Simulation summary

Crystal; Space group; System; Method; Remark; Result; observed
YPt₄In; F-43m, no. 216; -; HSE06; -; lowest optical phonon at the zone centre (negative if imaginary) -39.28 cm⁻¹; -
PdTl₂Cl₆; Fm-3m, no. 225; -; HSE06; -; "elastic constant C44 7.35 GPa; Poisson's ratio (Hill average) 0.295; longitudinal speed of sound in a polycrystal 2.166 km/s; transverse speed of sound in a polycrystal 1.168 km/s; elastic Debye temperature 128.3 K"; -
CsOsF6; R-3; -; HSE06; doubtful: two programs disagree under PBEsol; "lattice constant a 8.122 Å; shortest distance from Cs to its first shell of neighbours 3.198 Å; longest distance from Cs to its first shell of neighbours 3.390 Å"; a = 7.85 Å (powder XRD)
FeSi-type ruthenium monosilicide; -; -1% equibiaxial strain in (111); PET-MAD-S 1.6 (machine-learned potential); without LO-TO splitting; highest zone-center phonon 413 cm-1; -